Calculated properties

compound & space group & system & functional & remark & result & lab value \\
\hline
intermetallic Tl5PbBi2 & Pbam & - & r2SCAN meta-GGA & - & magnetic moment per atom 0.00 Bohr magnetons per atom & - \\
BNZr2 & I41/amd & - & r2SCAN meta-GGA & - & V/N 13.3 Å3/atom & - \\
calcium nickel oxide Ca2Ni3O8 & C2/m & - & r²SCAN, averaged at 300 K, over all directions & - & average effective mass of holes 6.84 m₀ & - \\
La2O4 & C2/m & V_La^{0}, lanthanum-rich environment & r2SCAN meta-GGA & - & E_form 13.12 eV & - \\
rubidium manganese fluoride Rb2MnF4 & I4/mmm & - & r²SCAN+U & - & maximum magnetic moment on an individual atom 4.25 μ_B; μ0M 0.00 T; magnetic energy difference ΔE = E_other − EFM (lowest-energy other order) -21 meV per magnetic atom & - \\
intermetallic GdNiAl2 & Cmcm & (010) face & r2SCAN meta-GGA & - & E_vac − EF 2.72 eV & - \\
L21 Co2MnSn & - & - & r2SCAN meta-GGA & - & bulk modulus K 173 GPa & - \\
intermetallic La2NiPt & Amm2 & - & r2SCAN meta-GGA & - & V/N 24.2 Å3/atom & - \\
Hf3IrN & Cmcm & - & r2SCAN meta-GGA & - & calculated energy band gap 0.00 eV & - \\
yttrium titanium oxide Y4Ti3O12 & R-3 & - & r2SCAN meta-GGA & - & bulk modulus K 178 GPa & - \\
Ag2GeS4Zn & Pmn21 & - & r²SCAN+rVV10 & - & ρ_calc 4.74 g/cc; decomposition energy (negative if stable) 13 meV/atom; E_coh per atom 3.51 eV per atom & Ag2GeS4Zn (tetragonal): density = 4.6799 g/cm³ (calculated from X-ray lattice parameters) \\
aluminum chromium oxide AlCrO3 & R-3 & - & r2SCAN meta-GGA & - & ρ_calc 4.64 g/cc; decomposition energy (negative if stable) 17 meV/atom; E_coh per atom 5.98 eV per atom & - \\
intermetallic ScGa2 & Cmmm & (010) face & r2SCAN meta-GGA & on (010), with the saddle 0.12 eV below the gas & r2SCAN activation energy for H2O dissociation from the gas phase 0.00 eV & - \\
Na24Er7InBr48 & P-1 & - & r²SCAN+rVV10 & - & V/N 28.2 Å3/atom & - \\
Bi3S6Te & P21/m & (10-2) face & r²SCAN+rVV10 & - & E_vac − EF 4.83 eV & - \\
intermetallic Zr2Mn3Ni & R-3m & - & r2SCAN meta-GGA & - & bulk modulus K 109 GPa & - \\
C40 TaSi2 & P6422 & - & r2SCAN meta-GGA & - & calculated energy band gap 0.00 eV & band gap = 0 eV (a metal, no gap) \\
indium selenide InSe3 & P1 & V_Se^{0} & r²SCAN+rVV10 & - & change in total supercell magnetisation on introducing a vacancy 0.00 μ_B & - \\
Zn3Mo2O9 & P21/m & - & r²SCAN+U & - & magnetic moment per atom 0.00 Bohr magnetons per atom & - \\
gadolinium indium oxide GdInO3 & P63cm & (11-20) face & r2SCAN meta-GGA & - & H adsorption energy at an anion site -0.31 eV & - \\
fluorite-type CoSi2 & Fm-3m & (331) face, NM calculation & r2SCAN meta-GGA & - & E_surf 1.88 J m⁻² & - \\
orthorhombic perovskite CaO3Zr & - & - & r2SCAN meta-GGA & - & clamped-ion permittivity ε∞ computed with the r2SCAN functional 4.26 & - \\
GeS4Si & P21/c & - & r2SCAN meta-GGA & - & calculated minimum direct band gap 2.96 eV; calculated electronic band gap Eg with SOC included 2.96 eV & - \\
magnesium mercury telluride Mg2HgTe3 & Cc & - & QSGW with the vertex & - & vertex-corrected QSGW band gap 2.59 eV; smallest direct gap in vertex-corrected quasiparticle self-consistent GW 2.59 eV & - \\
scandium nickel boride ScNiB2 & Pnma & - & the RPA on the rivals' mixture (on r²SCAN's orbitals) & - & energy relative to the competing phase assemblage in the random-phase approximation 114 meV/atom & - \\
intermetallic PrPd2Cu3 & Imm2 & (010) face & r2SCAN meta-GGA & - & E_surf 1.44 J m⁻² & - \\
zinc-blende AsGa & - & (110) face & r²SCAN+rVV10 & - & semilocal ionization energy 5.12 eV; electron affinity at the semilocal level 4.09 eV & ionisation energy = 5.47 eV (single crystal, (110) face, cleaved surface, photoelectric yield spectra), electron affinity = 4.07 eV (single crystal, (110) face, photoelectric threshold minus gap) \\
dysprosium iron germanide DyFe6Ge6 & Cmcm & - & r2SCAN meta-GGA & - & bulk modulus K 129 GPa & - \\
barium nickel oxide Ba2NiO4 & I4/mmm & - & r2SCAN meta-GGA & - & elongation of the equilibrium crystal habit 1; degree of flatness of the equilibrium particle shape 1.88; surface area fraction of the dominant form on the equilibrium crystal shape 50 %; Wulff-shape surface energy Σγ_hkl A_hkl/ΣA_hkl 0.516 J m⁻²; E_form (5 nm NP) -2.016 eV per atom & - \\
intermetallic PaZr2 & P6/mmm & (11-20) face & r²SCAN+rVV10 & perhaps lowered by a distortion & E_surf 1.71 J m⁻² & - \\
Ga2GeMgN4 & Pmn21 & V_Ga^{0}, gallium-rich environment & r2SCAN meta-GGA & - & E_form 7.55 eV & - \\
Ca2Sn3O8 & C2/m & - & r2SCAN meta-GGA & - & G 51 GPa; Young's modulus 135 GPa & - \\